- rhombohedral F₃SSc₃Se₂ (R32): PET-MAD-S 1.6+D3(BJ) (machine-learned potential) average volume per atom 15.1 Å^3/atom
- Ba4SeTe3 (Pmmm), -2.4% biaxial strain in the (001) plane: DFT (r2SCAN) average volume per atom 40.9 Å^3/atom
- Na3H2F (P-3m1): DFT-PBEsol lowest optical-branch frequency at the BZ center (negative for an imaginary mode) 106.7 cm⁻¹, mean electronic dielectric constant ε_∞ 2.713, direction-averaged n(0) 1.647, Δn (n_e − n_o) -0.055
- tetragonal Ga₃NP₂ (I-4m2), uniaxial strain ∥ [001]: -1%: hybrid DFT (HSE06) calculated E_gap 1.18 eV
- V2Ni2GeSi (P4mm): RPA@r2SCAN ΔH_f -0.38 eV atom⁻¹
- rhombohedral Cl₆K₂LaRb (R3), uniaxial strain ∥ [0001]: +3%: hybrid DFT (HSE06) calculated direct gap E_g,dir 6.691 eV
- monoclinic Bi₃GaIn₂ (Cm): hybrid DFT (HSE06) ΔH_f 0.04 eV atom⁻¹
- trigonal Al₃As₄In₃Sb₂ (P3m1), -2% (11-20) biaxial strain: DFT-PBEsol (remark: without LO-TO splitting) highest optical phonon frequency at Γ 373 cm⁻¹
- orthorhombic B₂Co₂Nb (Fmmm): optB86b-vdW density of states within about 0.4 eV of the Fermi energy 0.652 states/eV per atom
- monoclinic magnesium metagermanate (C2/m): PET-OMAD-S (machine-learned potential) bulk modulus B 124 GPa [experiment: MgGeO3 (ilmenite, R-3): bulk modulus 195 GPa]
- trigonal Co₂LaSi₂Zr (P-3m1), -3% (0001) biaxial strain: SevenNet-l3i5 (machine-learned potential) lowest optical-branch frequency at the BZ center (negative for an imaginary mode) 89.18 cm⁻¹
- MnGa (Pm-3m): PBEsol+DMFT largest long-lived d-shell local moment in the paramagnetic state 2.932 Bohr magnetons, maximum equal-time d-shell moment 3.230 Bohr magnetons
- cubic LiPd₇ (Fm-3m): MACE-MPA-0 (machine-learned potential) (remark: without LO-TO splitting) highest optical phonon frequency at Γ 284 cm⁻¹
- Ti2CSi (P63/mmc): revTPSS (remark: doubtful) density of states within about 0.2 eV of the Fermi energy 0.375 states/eV per atom
- SnGe4Si (Imm2): hybrid DFT (HSE06) ΔH_f 0.07 eV atom⁻¹
- monoclinic ClPo (C2/m), +2.25% (001) biaxial strain: r2SCAN+D3(BJ) (remark: without LO-TO splitting) highest optical phonon frequency at Γ 250 cm⁻¹
- tetragonal In₂LiSbTe₂ (I-4m2): TM reciprocal of the direction-averaged inverse hole effective mass 0.219 m_0
- orthorhombic Ag₃Cu₅ (Amm2): DFT (LDA) density of states within about 0.2 eV of the Fermi energy 0.326 states/eV per atom
- LiZrIrGe (F-43m): DFT (r2SCAN) m_e* 0.48 m_0
- tetragonal Al₂GeN₄Zn (I-42m): DFT (r2SCAN) average volume per atom 10.9 Å^3/atom
- trigonal Ga₂HfN₂Ti₃ (P3m1): DFT (LDA) density of states within about 0.2 eV of the Fermi energy 0.397 states/eV per atom
- trigonal CRuTiV (P-3m1): DFT (r2SCAN) density of states within about 0.2 eV of the Fermi energy 0.659 states/eV per atom
- La2PSb (P4/mmm): DFT (r2SCAN) crystal density 5.623 g cm⁻³, average nearest-neighbor distance ⟨d_NN⟩ 3.166 Å, cell length a 4.478 Å, length of lattice vector c 6.341 Å, average of the 6 shortest interatomic distances from the P site 3.168 Å
- tetragonal C₂Hf₃N₂Ti (P4mm): DFT-PBEsol density of states within about 0.2 eV of the Fermi energy 0.240 states/eV per atom, modulus of rigidity (Hill average) 198.4 GPa, Hill-averaged Young's modulus 475.5 GPa, elastic stiffness constant C11 515.1 GPa, elastic stiffness constant C12 163.6 GPa, elastic stiffness constant C13 105.6 GPa